When gallium beta-alumina (GaAl₁₁O₁₇) is calculated with HSE, the theoretical minimum direct band gap is 5.66 eV. We ran HSE on β-gallium oxyhydroxide and found that its theoretical minimum direct band gap is 5.21 eV. In the lab, GaO(OH) (Pnma) shows a band gap of 4.9 eV (nanostructure, UV-vis absorption). We ran r2SCAN, for the best-conducting or the mean polarisation on PtAlSi (Pnma) and found that its lowest plasmon resonance energy (max-conductivity or avg. polarization) is 19.64 eV. When TlBiTi2O6 (P4/mmm) is calculated with r2SCAN, of the electrons alone, the double refraction is 0.041 and the refractive index (RI) is 2.236. When PbNbSe₂ (P6̄m2) is calculated with r2SCAN+rVV10, the mean atomic volume is 24.2 Å^3/atom. We ran r2SCAN+D4 on ZrCl₄ (zirconium(IV) chloride) (P2/c) (remark: without LO-TO splitting) and found that its maximum zone-center phonon frequency (no LO-TO splitting) is 406 cm-1. We ran r2SCAN+rVV10 on Na₂PdS₂ (Cmc2₁) and found that its mean atomic volume is 19.6 Å^3/atom. We ran r²SCAN on Y₂ZnGa₂O₇ (P6₃mc) and found that its crystal density is 5.55 g/cm³, its ΔE vs. competing phases is 58 meV atom⁻¹ and its cohesive energy per atom is 5.68 eV/atom. We ran r²SCAN on rock-salt ThN (Fm-3m) and found that its electrical resistivity due to phonon scattering at 300 K in the direction of highest conductivity, calculated with r²SCAN is 21.23 μΩ-cm, its r2SCAN electrical resistivity anisotropy ratio (max/min) is 1, its phonon contribution to the resistivity at 77 K (Ziman formula, r2SCAN meta-GGA) is 2.64 μΩ-cm, its r2SCAN phonon-limited TCR at 300 K is 0.39 % per K, its r2SCAN Drude scattering time τ at 300 K is 5.2 fs and its ħω_p (r²SCAN) is 6.67 eV. When YOBr (yttrium oxybromide) (P4/nmm) is calculated with optB86b-vdW, the net magnetization is 0.00 μB/atom. We ran r²SCAN on MgPt₅Si (P4/mmm) and found that its electrical resistivity due to phonon scattering at 300 K in the direction of highest conductivity, calculated with r²SCAN is 13.13 μΩ-cm, its r2SCAN electrical resistivity anisotropy ratio (max/min) is 1.07, its phonon contribution to the resistivity at 77 K (Ziman formula, r2SCAN meta-GGA) is 2.62 μΩ-cm, its r2SCAN phonon-limited TCR at 300 K is 0.35 % per K, its r2SCAN Drude scattering time τ at 300 K is 12.0 fs and its ħω_p (r²SCAN) is 5.45 eV. When GaTeI (Pnnm) is calculated with r2SCAN+rVV10, the conduction-band density of states effective mass is 0.99 m_e, the smallest principal value of the conduction-band effective mass tensor is 0.23 m_e, the electron effective mass in the heaviest direction is 1.26 m_e, the interband spacing to the next-higher band at the electron band edge is 0.16 eV, the hole DOS mass is 2.11 m_e and the minimum eigenvalue of the hole effective-mass tensor is 0.38 m_e. We ran r²SCAN on Rb2Li6Pd (Fm-3m) and found that its largest atomic magnetic moment is 0.03 μ_B, its saturation magnetization is 0.01 T and its abs(P(EF)) is 19 %. When LiSrH₂I (P4/nmm) is calculated with r²SCAN, the theoretical minimum direct band gap is 1.27 eV. When Ca₂ThS₃ (C2/m) is calculated with r²SCAN, the net magnetization is 0.00 μB/atom. When Zr₂CuSb₃ (P4̄m2) (compare: mixture) is calculated with GGA-PBE, the band-gap energy calculated with the Perdew–Burke–Ernzerhof functional is 0.00 eV.